Task: estimate the DFT-r2SCAN result for LiBaMgGaSiN4 (I-4).
Answer: net spin moment 0.00 μB/atom

Task: estimate the DFT-r2SCAN result for the (101) surface of Zr3Ru2OsB3 (P2/m).
Answer: surface energy γ 3.00 J/m^2

Q: What does r²SCAN+rVV10 give for indium chromium niobium oxide (InCrNbO7) (R-3)?
A: The average volume per atom is 13.3 Å³ per atom.

Task: estimate the DFT-HSE06 result for thallium indium sulfide (Tl3In5S8) (Cc).
Answer: calculated direct band gap 2.09 eV and calculated SOC-corrected band gap 2.01 eV

Q: What does the RPA on a reaction (on r²SCAN's orbitals, with some energies from r²SCAN) give for lead hafnium oxide (Pb2HfO6) (P42/mnm) (reaction: release_O2) (remark: from its rivals and with the correction of another form of a product)?
A: The ΔE_RPA for O2 evolution is 0.36 eV per molecule.

Task: estimate the r²SCAN+U result for MgFe5V6O24 (P1).
Answer: E-modulus 110 GPa

Q: What does HSE06+D3 give for LuAlTeS2 (R-3m)?
A: The calculated band-gap energy is 2.76 eV.

Task: estimate the DFT-r2SCAN result for ordered Cs2Li2CuGaSe2.5S1.5 (P1).
Answer: shear modulus 17 GPa and E-modulus 42 GPa

Q: What does r²SCAN+rVV10 give for ordered Sn0.1Si0.9 (I-4)?
A: The average volume per atom is 21.2 Å³ per atom.

Task: estimate the DFT-r2SCAN result for ThW2SiC (Cmcm).
Answer: average volume per atom 16.9 Å³ per atom

Q: What does DFT-r2SCAN give for palladium gold mercury antimonide (Pd4Au2Hg2Sb) (Cmmm)?
A: The ρ is 13.55 g cm⁻³, the energy above the convex hull of competing phases is 46 meV/atom, the energy of cohesion is 3.19 eV atom⁻¹ and the electronic density of states at the Fermi level N(E_F) is 0.25 per eV per atom.

Q: What does G0W0 from r²SCAN give for KNa3Pt4As4S8 (P1) (against: InP)?
A: The calculated G0W0 band gap is 2.65 eV.

Q: What does DFT-r2SCAN give for palladium indium boride (Pd6In2B) (Fm-3m)?
A: The shear modulus is 37 GPa and the E-modulus is 102 GPa.

Q: What does DFT-r2SCAN give for cobalt zinc gallium nitride (Co24Zn7GaN6) (R-3m) (remark: the magnetic order is undecided)?
A: The net spin moment is 0.77 μB/atom.

Q: What does r²SCAN+rVV10 give for tantalum molybdenum nitride (Ta2MoN5) (Cmcm) (remark: the magnetic order is undecided)?
A: The net spin moment is 0.00 μB/atom.

Task: estimate the DFT-r2SCAN result for a neutral O vacancy defect (Vac_O) in Zr2GeO6 (I41/a) (under oxygen-rich conditions).
Answer: energy of formation 4.30 eV

Experiment gives SrCuSb (P63/mmc) a shear modulus of 35 GPa (polycrystal, 99% dense, 295 K, sing-around ultrasonics) and a Young's modulus of 85 GPa (polycrystal, 99% dense, 295 K, sing-around ultrasonics).
Task: estimate the DFT-r2SCAN result for strontium copper antimonide (SrCuSb) (P63/mmc).
Answer: shear modulus 38 GPa and E-modulus 92 GPa

As measured, KNbO3 (orthorhombic, Amm2) has a density of 4.617 g/cm³.
Task: estimate the DFT-HSE06 result for rhombohedral KNbO3 (R3m).
Answer: calculated direct band gap 4.87 eV, calculated SOC-corrected band gap 3.87 eV, ρ 4.61 g cm⁻³ and energy above the convex hull of competing phases -54 meV/atom

Q: What does r²SCAN+rVV10 give for the LaReO7C (100) surface (P21)?
A: The surface energy γ is 0.44 J/m^2.

Q: What does DFT-r2SCAN give for the Fe-Ru-Pd compound Fe3RuPd12 (P4/mmm)?
A: The largest site-resolved magnetic moment is 3.59 μ_B, the spontaneous magnetization is 0.85 T, the spin polarization ratio at the Fermi energy (absolute value) is 49 % and the energy advantage of parallel spin alignment over the best alternative arrangement is 47 meV per magnetic atom.

Task: estimate the r²SCAN+rVV10 result for a neutral Sb vacancy defect (Vac_Sb) in ScNa2SbTe4 (P2/m).
Answer: vacancy-induced change in total magnetic moment 0.00 μ_B

Q: What does DFT-r2SCAN give for barium aluminum niobate (Fm-3m)?
A: The net spin moment is 0.00 μB/atom.

Task: estimate the r²SCAN+rVV10 result for a neutral Ag vacancy in AgPt2SeS2 (C2/m) (Ag-rich).
Answer: energy of formation 0.92 eV

Q: What does RPA on RPBE's orbitals, for r²SCAN's lowest face give for nickel copper silicide (Ni2CuSi) (P4/mmm)?
A: The RPA surface energy is 1.74 J/m^2.